Computed values

We ran r2SCAN+D3(BJ)-ATM on orthorhombic SrCaMgP2 (Cmc21) and found that its calculated VBM–CBM gap is 1.50 eV.
When tetragonal ordered Ti3Ni2In0.5Ga0.5 (I4/mmm) is calculated with GGA-PBEsol, the bulk modulus is 145 GPa.
We ran HSE on Ca2SF2 (P-3m1) (+4.5% shear strain between [0001] and [1-100]) and found that its calculated VBM–CBM gap is 4.72 eV.
When Y6In2GaP3 (C2/m) is calculated with BLYP, the DOS within ~0.4 eV of EF is 0.525 states/eV per atom.
As measured, unstrained ZnO (P63mc) has a volume of 11.90 Å³/atom (298 K, diffraction). We ran GGA-PBEsol on wurtzite ZnO (P63mc) (+0.8% biaxial strain in the (10-10) plane) and found that its V/N is 11.9 A^3/atom.
We ran GGA-PBEsol on orthorhombic calcium magnesium dioxide (CaMgO2) (Pmmn) (+1.6% equibiaxial strain in (001)) and found that its calculated minimum direct band gap is 4.059 eV.
When orthorhombic CsK2Br3 (Immm) is calculated with GGA-PBEsol, the polycrystalline transverse sound velocity is 1.468 km s⁻¹ and the θD from elastic constants is 143.5 K.
When Cs2SnCd2Te4 (C2/m) is calculated with GGA-PBEsol, the static k value is 22.3.